With DFT (r2SCAN), we obtain for Li3SbS4 (P-43m) a volume of 29 Å³ per atom.

With DFT (r2SCAN), we obtain for RbMnZrF7 (Cmcm) (remark: the magnetic order is undecided) a largest atomic moment of 4.27 μB, a magnetisation of 0.00 T and a lead of parallel spins over the best other order of 0.0 meV per magnetic atom.

With r2SCAN+rVV10, we obtain for GaClF2 (C2/m) a net magnetic moment of 0.0 μB per atom.

Calculations on PbMnO3 (R-3) with r2SCAN+U yield a density of 6.50 g/cm³.

With DFT (r2SCAN), we obtain for ScMoB4 (Cmcm) a net magnetic moment of 0.0 μB per atom.

Experiment gives V2O5 (Pmmn) a density of 3.36 g/cm³ (293 K). Experiment gives V2O5 (orthorhombic, Pmmn) a cohesive energy of 3802 kJ/mol (atomization energy at 0 K). Calculations on V2O5 (Fdd2) with DFT (r2SCAN) yield a density of 2.17 g/cm³ and a cohesive energy of 5.79 eV/atom.

Calculations on LiTi2Cl6 (Fdd2) with DFT-PBE yield a volume of 23 Å³ per atom.

Calculations on Mn3O5 (P-1) with r2SCAN+U yield a magnetisation of 0.00 T.

When Sc2Co (I4/mcm) is measured, the volume is 19.04 Å³/atom (diffraction). With DFT (r2SCAN), we obtain for Sc2Co (I4/mcm) (NSP calculation) a volume of 18 Å³ per atom.

With DFT-PBE, we obtain for Li4VO4F (Cc) a net magnetic moment of 0.0 μB per atom.

Calculations on Na3VO2(HIO6)·5H2O (P-1) with r2SCAN+rVV10 yield a formation energy of -1.3 eV per atom.

With DFT-PBE, we obtain for Ti3Nb4Co6 (R-3m) a density of 7.98 g/cm³, an energy above competing phases of -9 meV/atom, a cohesive energy of 5.98 eV/atom and a states at Fermi level of 1.08 per eV per atom.